First-principles data

PET-OMat-S (machine-learned potential) predicts that neutral antisite Ga on the In sublattice in InGaZnO<sub>4</sub> (R3m) (vs. pure elements, 28 atoms/cell) has a formation energy E<sub>f</sub> of -0.14 eV.
PET-OMat-S (machine-learned potential) gives TaW<sub>2</sub>Ru<sub>9</sub> (P-3m1) a Hill shear modulus of 144.8 GPa, a Young's modulus (Voigt–Reuss–Hill average) of 370.5 GPa, a c<sub>11</sub> of 508.4 GPa, a c<sub>12</sub> of 184.6 GPa, a c<sub>13</sub> of 147.6 GPa and a c<sub>33</sub> of 543.6 GPa.
r2SCAN gives a (0 0 1) slab of Al<sub>2</sub>Si<sub>2</sub>O<sub>7</sub> (C2/c) (8.8 Å slab) a calculated direct gap E<sub>g</sub>,dir of 5.511 eV.
HSE06@PBE gives ordered Al<sub>0.5</sub>In<sub>0.25</sub>Ga<sub>0.25</sub>Sb (P-42m) a calculated energy band gap of 0.89 eV.
PBE predicts that a neutral W vacancy in HfWN<sub>2</sub> (P-6m2) (cell size N<sub>atoms</sub> = 36) has an average nearest-neighbor outward relaxation at the defect site of 0.154 Å and a max. displacement of host atoms of 0.263 Å.
AM05 predicts that the (11-20) surface of Li2NbBiO6 (R-3) (10.5 Å film) (remark: doubtful: it includes the strain energy of another functional's geometry) has a γ<sub>surf</sub> of 0.89 J/m^2.
PET-MAD-S 1.6 (machine-learned potential) gives a neutral P vacancy (4-fold site) in β-WP<sub>2</sub> (W-rich limit, 36-atom supercell) a formation energy E<sub>f</sub> of 2.18 eV.
LDA predicts that a (001)-oriented slab of Fe (approx. thickness 10 Å, Ru instead of the outermost Fe) has a vacuum work function of 5.04 eV.
PBEsol gives Li<sub>3</sub>CaMnN<sub>3</sub> (R-3) a max. atomic spin moment m<sub>s</sub> of 1.499 μ_B.
PBE predicts that an isolated sheet of ordered CrI<sub>1.5</sub>Br<sub>1.5</sub> (remark: doubtful) has an ionization energy of 6.24 eV.
PBE gives a (1 1 0) slab of thortveitite (Sc<sub>2</sub>Si<sub>2</sub>O<sub>7</sub>) (C2/m) (5.1 Å slab) an ionization energy of 6.91 eV.
PBE gives GeSn<sub>2</sub>N<sub>4</sub> (R3m) a V/N of 12.5 A^3/atom.
HSE06@PBE gives a neutral native Ge interstitial in ordered Ge<sub>0.75</sub>Si<sub>0.25</sub>O<sub>2</sub> (C2) (cell size N<sub>atoms</sub> = 24) a calculated largest energy gap near the Fermi level of 3.819 eV and a calculated occupied-unoccupied gap of 3.819 eV.
PET-OMat-S (machine-learned potential) gives TaWMoP<sub>3</sub> (Amm2) a bulk modulus K of 209 GPa.
HSE06@PBE predicts that Bi<sub>2</sub>O<sub>2</sub>Se (I4/mmm) has a calculated direct gap E<sub>g</sub>,dir of 2.148 eV.
r2SCAN gives C-site Cl in TiMoC<sub>2</sub> (R-3m) (1 of 14 replaced) an average DOS within approximately ±0.4 eV of the Fermi level of 0.387 states/eV per atom.
PW91 gives Mg-site Pb in C14 Laves phase MgZn<sub>2</sub> (1 of 12 replaced) (remark: doubtful: it includes the strain energy of another functional's geometry) a substitution energy of 1.31 eV.
r2SCAN+D3(BJ) predicts that a sheet of SnF4 (I4/mmm) (1 layer) has a cleaving energy of 0.45 J/m^2.
LDA predicts that Co-site Cu in CoPd<sub>2</sub>Ni (P4/mmm) (Cu doping level: 25%) has an average DOS within approximately ±0.4 eV of the Fermi level of 1.397 states/eV per atom, a spin polarization around the Fermi energy of -59.39 %, a net spin magnetization integrated over the cell of 11.14 μ_B and a max. atomic spin moment m<sub>s</sub> of 1.976 μ_B.
Experimentally, the (110) surface of AlSb (F-43m) has an electron affinity of 3.6 eV ((110) face, photoelectric threshold minus the band gap). PBE+D3(BJ) predicts that a (1 1 0) slab of cubic AlSb (13.2 Å slab) has a CBM depth below vacuum of 4.12 eV.
PBEsol predicts that a neutral Ga vacancy (site 2 of 2) in ordered Ga<sub>1.5</sub>Al<sub>0.5</sub>NAs (Cmm2) (cell size N<sub>atoms</sub> = 32) has a max. displacement of host atoms of 0.597 Å.
rev-vdW-DF2 predicts that neutral antisite Pt on the Se sublattice (next to 2 Pt and 1 Sn) in SnPtS<sub>2</sub>Se<sub>2</sub> (Pm) (vs. pure elements, 24 atoms/cell) has a formation energy E<sub>f</sub> of 1.22 eV.
Measurements on bulk TiO2 (rutile, P42/mnm) find a smallest direct gap of 3.2 eV. HSEsol gives a (1 0 0) slab of rutile (TiO<sub>2</sub>) (11.5 Å slab) a calculated direct gap E<sub>g</sub>,dir of 3.542 eV.
PBE gives TaMoS<sub>2</sub>Se<sub>2</sub> (P3m1) (remark: doubtful) an average DOS within approximately ±0.4 eV of the Fermi level of 0.352 states/eV per atom.